Calculated properties

HSE06 predicts that C6CrNbTa4 (P2/m, No. 10) has a volume of 10.8 Å³ per atom.
Experimentally, RbNbO3 (P-1) has a volume of 17.27 Å³/atom (diffraction). MACE-MPA-0 (machine-learned potential) gives rubidium niobate (R3m, No. 160) a volume of 14.4 Å³ per atom.
PBEsol predicts that Ga4InP4Sb (Imm2, No. 44) (+2% biaxial strain parallel to (001)) has a volume of 23.0 Å³ per atom.
PBEsol gives CoIr2Nb (Amm2, No. 38) a volume of 13.8 Å³ per atom.
PBEsol gives Co2Gd2Mg3 (C2/m, No. 12) a volume of 20.3 Å³ per atom.
PET-MAD-S 1.6 (machine-learned potential) gives F6InSb (C2/m, No. 12) (+3% strain applied along the [100] axis) a volume of 17.7 Å³ per atom.
MS2 predicts that Al3S2 (R-3m) has a volume of 17.0 Å³ per atom.
PBEsol gives Hf3Ru4Zn (R-3m, No. 166) a volume of 15.7 Å³ per atom.
SOGGA gives AlK2O6Ta (Fm-3m, No. 225) a volume of 11.8 Å³ per atom.
LDA gives AgAlHfNi (F-43m, No. 216) a volume of 14.8 Å³ per atom.
Experimentally, unstrained Ni3Sn (Pm-3m) has a volume of 13.03 Å³/atom (diffraction). OFR2 predicts that L12 Ni3Sn (+1% biaxial strain parallel to (001)) has a volume of 12.6 Å³ per atom.
BEEF-vdW predicts that MoS6SnTi (R3, No. 146) has a volume of 23.2 Å³ per atom.
PBEsol predicts that CsBe4P3 (P4/mmm) has a volume of 16.6 Å³ per atom.
In the lab, Pd3Hf (P63/mmc) shows a volume of 15.57 Å³/atom (diffraction). LAK gives Pd3Hf (Pm-3m) a volume of 16.7 Å³ per atom.
PET-OMat-S (machine-learned potential) gives Rh4TiZr3 (Pmmm, No. 47) a volume of 17.2 Å³ per atom.
r²SCAN+SOC predicts that LuNiGa5 (P4/mmm) (+1.5% biaxial strain in the (001) plane) has a volume of 16.9 Å³ per atom.
LDA predicts that F2O2Pd (P-1, No. 2) (remark: doubtful: it relaxed to a cell whose proportions differ from the given one's by over 8%) has a volume of 11.3 Å³ per atom.
vdW-DF-cx gives P3Sc2Y (I4/mmm, No. 139) a volume of 19.7 Å³ per atom.
rVV10 predicts that MoNbTe6Ti (P3m1, No. 156) has a volume of 27.5 Å³ per atom.
As measured, unstrained NbPd3 (I4/mmm) has a volume of 15.01 Å³/atom (diffraction). PBEsol predicts that D022 NbPd3 (I4/mmm, No. 139) (-2.4% biaxial strain parallel to (001)) has a volume of 14.6 Å³ per atom.
r²SCAN predicts that CaIrPtSn4Sr (Amm2, No. 38) (-0.5% biaxial strain parallel to (001)) has a volume of 23.5 Å³ per atom.
When unstrained SrO2 (I4/mmm) is measured, the volume is 13.76 Å³/atom (diffraction). PBEsol gives strontium dioxide (I4/mmm, No. 139) (-1% strain applied along the [100] axis) a volume of 13.6 Å³ per atom.
HSE06 predicts that Cs2F4O2Te (I4/mmm, No. 139) (under 2 GPa) (remark: doubtful: two programs disagree under PBEsol) has a volume of 20.2 Å³ per atom.
In experiments on Ni2Pu (Fd-3m), the volume is 15.29 Å³/atom (diffraction). HSEsol predicts that C15 Ni2Pu (Fd-3m, No. 227) has a volume of 14.7 Å³ per atom.
MACE-MPA-0 (machine-learned potential) predicts that MnPt14Sn (P4/mmm, No. 123) has a volume of 15.8 Å³ per atom.
PBEsol gives Co2NiZr2 (Immm, No. 71) (+1.6% biaxial strain parallel to (001)) a volume of 14.8 Å³ per atom.
HISS predicts that Cu4Zn3 (Immm) has a volume of 12.8 Å³ per atom.
PET-MAD-S 1.6 (machine-learned potential) predicts that lithium aluminum diselenide (Pmm2, No. 25) has a volume of 22.9 Å³ per atom.
rVV10 predicts that Heusler Co2GaMn has a volume of 11.8 Å³ per atom.
When C14H14N4O4 (P-1) is measured, the volume is 9.93 Å³/atom (298 K, diffraction). HSE06+D3 gives C14H14N4O4 (P-1, No. 2) a volume of 9.4 Å³ per atom.
r²SCAN+rVV10 gives HfS2Se2W (Cm, No. 8) a volume of 21.2 Å³ per atom.
rVV10 gives α-O (C2/m) (+2% uniaxial strain along [010]) (remark: doubtful: two programs disagree under rVV10) a volume of 17.5 Å³ per atom.